| formula | method | remark | result | experiment |
|---|---|---|---|---|
| quartz-type germanium oxide | revTPSS | - | lattice parameter a 5.047 angstrom; c 5.758 angstrom | a = 4.972, c = 5.684 Å (trigonal, C8 type) |
| beta-lead difluoride | HSE06 | without LO-TO splitting | highest Γ-point phonon frequency 242 cm-1 | highest zone-centre phonon 257 cm⁻¹ (300 K, Raman scattering) |